Calculated properties

[GFN1-xTB (tight binding)] α-germanium: cell volume per atom = 24.4 Å³/atom [observed: volume 22.63 Å³/atom (298 K, diffraction)]
[mBJ] scheelite-type yttrium arsenate (I4₁/a, No. 88), Hf_Y, 1 in every 4 substituted: net spin magnetic moment per cell = 1 Bohr magnetons, largest local magnetic moment (spin contribution) = 0.332 Bohr magnetons